Computed values

[HISS] LaAlO3 in Imma: volume per atom = 11 A^3/atom [experimental value: LaAlO3 (Pm-3m): volume = 11.08 Å³/atom (diffraction)]
[r2SCAN+D3(BJ)] fluorite ZrO2: volume per atom = 11 A^3/atom [experimental value: volume = 10.99 Å³/atom (diffraction)]
[PBEsol] orthorhombic Ti3Ir2CuGaAl2 in Amm2, #38: volume per atom = 15 A^3/atom
[r2SCAN] Nb3Sb in Pm-3n: volume per atom = 18 A^3/atom [experimental value: volume = 18.19 Å³/atom (diffraction)]
[EAM (force field)] triclinic Zr4Ta intermetallic in P-1, #2: volume per atom = 22 A^3/atom
[HSE06] GdCo2IrPt2 in Imma (remark: doubtful: the cell isn't fully relaxed): volume per atom = 17 A^3/atom
[SevenNet-0 (machine-learned potential)] Cd3ZnSe4 in I-42m: volume per atom = 28 A^3/atom
[r2SCAN] ZrGeO4 in Cmmm, at 6 GPa: volume per atom = 11 A^3/atom [experimental value: ZrGeO4 (I41/a) at ambient pressure: volume = 10.41 Å³/atom (diffraction)]
[optB88-vdW] trigonal CsRb2At3 in P-3m1, #164: volume per atom = 56 A^3/atom